[PET-OMat-S (machine-learned potential)] VCoSi (F-43m): E_form = -0.54 eV atom⁻¹
[GGA-PBEsol] Ga2AlN3 (Imm2), Ga(Al)^{×}, 30-atom cell, from the pure elements: ΔE_f = 1.76 eV
[GGA-PBEsol] chalcopyrite CdGeAs2, (110) surface, 12.6 Å film: IP = 4.99 eV
[MS2] KCdSb (P4/nmm), Ga(Cd), 1 in 8 (remark: doubtful: it includes the strain energy of another functional's geometry): substitution energy = 0.26 eV
[GGA-PBEsol] BeZn3S3Se (R3m), (11-20) surface, 3.8 Å film: IP = 6.21 eV
[MACE-MPA-0 (machine-learned potential)] SiGe2N4 (Imma): excess enthalpy over a mechanical mixture of Fd-3m Si3N4 and Fd-3m Ge3N4 = -10.84 meV atom⁻¹
[GGA-PBEsol] TaSi5C6 (P3m1): DOS near E_F (about ±0.4 eV) = 0.186 states/eV per atom
[PBEsol+D3(BJ)] 4H-CdI2, nanosheet, 1 layer: m_e* = 0.47 m_0
[vdW-DF-C09] CsRbHfF6 (P3m1): shear sound speed (polycrystalline) = 1.778 km/s, Debye characteristic temperature from elastic data = 228.9 K
[rVV10] orthorhombic PdSe2, Cu(i)^{×}, 24-atom cell: DOS near E_F (about ±0.4 eV) = 0.560 states/eV per atom
[GGA-PBEsol] ScRu (R-3m), Ru(Sc)^{×}, under +2% of biaxial strain in the (111) plane, 32-atom cell: DOS near E_F (about ±0.4 eV) = 0.823 states/eV per atom
[GGA-PBE] InGa2Bi3 (I-4m2): E_form = 0.02 eV atom⁻¹
[r2SCAN meta-GGA] AgCuS (Cmcm), (010) surface, 6.7 Å film: electron affinity (EA) = 4.27 eV
[GGA-PBEsol] TiSi2C3 (P3m1): length of lattice vector a = 3.146 angstrom, lattice parameter c = 15.63 angstrom
[GGA-PBEsol] Bi2GeO5 (Cmc21), neutral F interstitial, 32-atom cell, from the pure elements: ΔE_f = -0.91 eV
[GGA-PBE] Nb2W3C2N3 (P3m1) (remark: doubtful: it includes the strain energy of another functional's geometry): E_form = -0.47 eV atom⁻¹
[PBE+D3(BJ)] LiO4I (I4_1/a), nanosheet, 3 layers: calculated minimum direct energy gap = 1.996 eV
[GGA-PBE] ZnSnO3 (C2/m), (001) surface, 7.6 Å film: IP = 7.67 eV
[GGA-PBE] Sc3Al2GaN6 (R3), v(N)^{×} (site 2 of 4), 24-atom cell: total spin magnetic moment of the cell = 0.995 μB, maximum local spin moment = 0.081 μB
[GGA-PBE] WRuO4 (Cmmm), under -2% of biaxial strain in the (010) plane ({110} on the underlying tetragonal axes): DOS near E_F (about ±0.4 eV) = 0.458 states/eV per atom
[GGA-PBE] LaYNb2O8 (C2), Zr(Nb) (site 2 of 2), 25% Zr: calculated widest gap in the density of states around E_F = 3.646 eV, calculated E_gap (HOMO-LUMO) = 0.000 eV
[LAK] CoSbS (P2_13), (001) surface, 8.8 Å film (remark: doubtful: it includes the strain energy of another functional's geometry): specific surface energy = 0.80 J m-2
[PBEsol+U] ilmenite CdTiO3 (R-3): calculated widest gap in the density of states around E_F = 3.118 eV, calculated E_gap (HOMO-LUMO) = 3.118 eV; vs experimental value: CdTiO3 (R-3): band gap = 4.03 eV (film, 174.85 nm, UV-Vis transmission)
[GGA-PBEsol] Bi2AsSbSe3Te3, nanosheet: m_e* = 0.10 m_0